DFT results

ordered In0.4Ga0.4Al0.2As (I-4m2) / PET-OMAD-S (machine-learned potential) / mean atomic volume 24.9 Å^3/atom
Ir8Ni (I4/mmm) / SevenNet-0 (machine-learned potential) / mean atomic volume 14.2 Å^3/atom
vanadium disilicide (VSi2) (Fddd) / r2SCAN / mean atomic volume 14.2 Å^3/atom; vs experimental value: VSi2 (P6422): volume = 12.82 Å³/atom (diffraction)
ordered Ba2PdTe0.25S0.75 (C2/m) / HSE06 / mean atomic volume 35.3 Å^3/atom
Cu4SnPb7 (P-43m) / r2SCAN+SOC / mean atomic volume 24.8 Å^3/atom
HfWN (P3m1) / PET-OMat-S (machine-learned potential) / mean atomic volume 13.7 Å^3/atom
Rb2CaZn2SeS3 (Cm) / SevenNet-0 (machine-learned potential) / mean atomic volume 26.7 Å^3/atom
ordered Rb0.5K0.5MgSb (P4mm) / PET-OMAD-S (machine-learned potential) / mean atomic volume 32.1 Å^3/atom
Ca3Pd2Ga3Ge (P-62m) / PET-OMAD-S (machine-learned potential) / mean atomic volume 19.9 Å^3/atom
Mn3Cr4Fe3CoSi5 (R3m) / MACE-MPA-0 (machine-learned potential) / mean atomic volume 11.2 Å^3/atom
TiNb3 (Fm-3m) / r2SCAN / mean atomic volume 17.7 Å^3/atom
trivanadium tetrasulfide (V3S4) (C2/m) / MACE-MPA-0 (machine-learned potential) (remark: not the ground state) / mean atomic volume 15.3 Å^3/atom; vs experimental value: volume = 15.62 Å³/atom (diffraction)
RuNiCuAl2 (I4mm) / PET-OMat-S (machine-learned potential) / mean atomic volume 12.7 Å^3/atom
MoNi2Zn (P4/mmm) / PET-OMat-S (machine-learned potential) / mean atomic volume 12.6 Å^3/atom
Zr4CuGa (P4/mcc) / r2SCAN+rVV10 / mean atomic volume 19.6 Å^3/atom
MgInGa4O8 (F-43m) / r2SCAN / mean atomic volume 11.2 Å^3/atom
ScHfTaO6 (P42nm) / MACE-MPA-0 (machine-learned potential) / mean atomic volume 12.4 Å^3/atom
Mg2InBi (Pmmn) / PBEsol / mean atomic volume 24.7 Å^3/atom
AuBiAs (P213) / PBEsol / mean atomic volume 23.5 Å^3/atom
V2CGe (R3m) / PBEsol / mean atomic volume 11.5 Å^3/atom
ordered In0.25Ga0.75As0.5P0.5 (Pmm2) / r2SCAN / mean atomic volume 22.8 Å^3/atom
BaPdO3 (C2/m) / r2SCAN / mean atomic volume 14.9 Å^3/atom
CsAgBr2 (P4/nmm) / MS-B86bl / mean atomic volume 39.2 Å^3/atom; vs experimental value: CsAgBr2 (Cmcm): volume = 33.86 Å³/atom (diffraction)
CsRbCu2F6 (I422) / HSE03 / mean atomic volume 16.4 Å^3/atom